When theta-Al$_2$O$_3$ is calculated with DFT (PBEsol), the a-axis length is 11.81 Å, the lattice parameter b is 2.919 Å and the unit-cell edge length c is 5.635 Å. Measurements on it find a = 11.795, b = 2.91, c = 5.621 Å (powder, diffraction structure refinement, on the paper's own axes).

When In$_2$PSb (R3m, #160) is calculated with PW91 (remark: doubtful), the mean density of states in a window of roughly ±0.4 eV centred on E$_F$ is 0.060 states/eV per atom.

We ran vdW-DF-cx on AlGa$_3$Te$_2$SeS (P3m1, #156) and found that its calculated band gap is 0.55 eV.

We ran DFT (PBE) on the (10$\bar{1}$0) face of wurtzite ZnO (P6$_3$mc, #186) (11.2 Å film) (remark: doubtful: it includes the strain energy of another functional's geometry) and found that its E$_{surf}$ is 0.91 J/m^2.